First-principles data

At the LDA level, AlAuI₄ (I4̄) shows a harmonic mean of the directional hole effective masses of 0.550 mₑ.

At the r²SCAN level, ZrNbCSi (P-3m1) (on the lattice of ZrNbCGe) shows a density of states within about 0.2 eV of the Fermi energy of 0.384 states/eV per atom.

According to MACE-MPA-0 (machine-learned potential), PtSiGe (Pmn2₁) has a Hill shear modulus of 46.43 GPa, a modulus of elasticity (Hill average) of 124.5 GPa, a maximum zone-centre phonon frequency ω_max of the modelled cell of 375.9 cm-1, a ν (Hill average) of 0.340, a polycrystalline longitudinal sound velocity of 4.483 km/s and a transverse acoustic velocity v_T in polycrystalline form of 2.205 km/s.

At the GGA-PBEsol level, Al₃Co₅FeSi₃ (Imm2) shows a total magnetic moment per atom of 0.2 Bohr magnetons per atom.

According to r²SCAN, Rh₄Ta₃Hf (Cm) (biaxially strained by -0.8% in the (001) plane) has a calculated band gap of 0.0 eV.

At the SevenNet-0 (machine-learned potential) level, Ga₃NiSc₃Ge₂ (P6̄2m) shows a c44 of 27.53 GPa, a ν (Hill average) of 0.381, a polycrystalline longitudinal sound velocity of 4.545 km/s, a transverse acoustic velocity v_T in polycrystalline form of 1.995 km/s and a Debye temperature from elastic constants of 261.4 K.

According to mBEEF, Pb₃ZrSr₄O₁₂ (P1̄) (remark: doubtful: it includes the strain energy of another functional's geometry) has a ΔH_f of -2.4 eV atom⁻¹.

At the PET-OMat-S (machine-learned potential) level, Pb₇C₃ (Imm2) shows a volume per atom of 27 Å3/atom.

At the GGA-PBEsol level, NbYN₂ (P6₃/mmc) shows a volume per atom of 12 Å3/atom.

At the r²SCAN-L level, PtMoNb₂ (P4/mmm) shows a density of states within about 0.2 eV of the Fermi energy of 0.957 states/eV per atom and an average band velocity magnitude at E_F of 3.751 10⁵ m/s.

At the PET-OMat-S (machine-learned potential) level, Nb₂TiCN₂ (P3m1) shows a volume per atom of 11 Å3/atom.

According to r²SCAN, Sr2MgTeO6 (C2/m) has a crystal density of 5.646 g/cc, a mean distance to the closest neighbouring atom of 2.063 angstrom, a lattice constant a of 9.693 angstrom, a cell parameter along the b axis of 5.597 angstrom, a lattice parameter c of 5.630 angstrom and a conventional unit cell angle β of 125.4 deg.

At the SCAN level, BiCsS₂ (R3m) (same cell size and shape as TlBiS₂) shows a calculated lowest direct band-gap energy E_dir of 1.583 eV. Experimentally, unstrained BiCsS2 (β, CsSbS2 type, P21/c) has a band gap of 1.43 eV.

At the MACE-MPA-0+D3(BJ) (machine-learned potential) level, BiSb₃STe₅ (Pm) shows a ΔH_f of -0.2 eV atom⁻¹.

According to r²SCAN, Sb (P4/mmm) has a density of states within about 0.4 eV of the Fermi energy of 0.465 states/eV per atom and a maximum zone-centre phonon frequency ω_max of the modelled cell of 92.53 cm-1.

According to GGA-PBEsol, GaIrRuHf (F4̄3m) has a density of states within about 0.2 eV of the Fermi energy of 0.088 states/eV per atom, a Hill shear modulus of 110.8 GPa, a modulus of elasticity (Hill average) of 287.3 GPa, a c11 of 373.0 GPa, a c12 of 166.8 GPa and a c44 of 116.2 GPa.

At the r²SCAN level, ScNb2Si2 (P4/mbm) shows a ΔH_f of -0.8 eV atom⁻¹.

According to r²SCAN, Cu2CrAlO4 (C2/m) has a Hill shear modulus of 72.59 GPa, a modulus of elasticity (Hill average) of 191.9 GPa, a maximum zone-centre phonon frequency ω_max of the modelled cell of 786.8 cm-1, a maximum local spin moment of 2.517 Bohr magnetons, a ν (Hill average) of 0.322 and a polycrystalline longitudinal sound velocity of 7.139 km/s.

At the GGA-PBEsol level, AlPtLa₂ (Amm2) (remark: without LO-TO splitting) shows a maximum zone-center phonon frequency (no LO-TO splitting) of 273 cm-1.

According to GGA-PBEsol, MgTiRhAl (F-43m) has a calculated lowest direct band-gap energy E_dir of 1.346 eV.

At the r²SCAN level, SnAlCuSe₄ (I4̄) (+2% biaxial strain in (001), no Poisson relaxation) shows a lowest q = 0 optical phonon frequency ν_opt (minus sign if imaginary) of 65.54 cm-1.

According to GGA-PBEsol, PdPtFe₂ (P4/mmm) (+2.4% biaxial strain in (001), no Poisson relaxation) has a total magnetic moment per atom of 1.7 Bohr magnetons per atom.

At the r²SCAN level, AlPt₂Ge (Pmc2₁) shows a transverse acoustic velocity v_T in polycrystalline form of 2.223 km/s and a Debye temperature from elastic constants of 294.7 K.

According to GGA-PBEsol, Pt₅Co₄ (I4/mmm) has a B_0 of 252 GPa.

At the OFR2 level, In₂PAs (P3m1) (biaxially strained by +1.2% in the (0001) plane) shows a volume per atom of 27 Å3/atom.

At the HSE level, Zn₂MgS₃ (P4̄m2) shows a calculated band gap of 3.6 eV.

According to LDA, In₂ZnTi (P4/mmm) (same cell size and shape as ScZnIn₂) has a density of states within about 0.2 eV of the Fermi energy of 0.442 states/eV per atom.

At the r²SCAN level, FrLuTe2 (P63/mmc) shows an electron effective mass of 0.44 mₑ.

According to HSE, AgAuLaGe₂ (I4̄m2) has a calculated band gap of 0.0 eV.

At the HSE level, GaAlCu₂Te₄ (I4̄) shows a calculated band gap of 1.6 eV. In experiments on GaAlCu2Te4 (alloy, I-42d), the band gap is 1.45 eV (nanostructure).

According to SCAN, CuSrCl₄ (I4/mcm) (remark: not the ground state) has a calculated band gap of 1.0 eV.

According to optB88-vdW, Pb₃Si₃Ge₂ (Pmm2) has a ΔH_f of 0.3 eV atom⁻¹.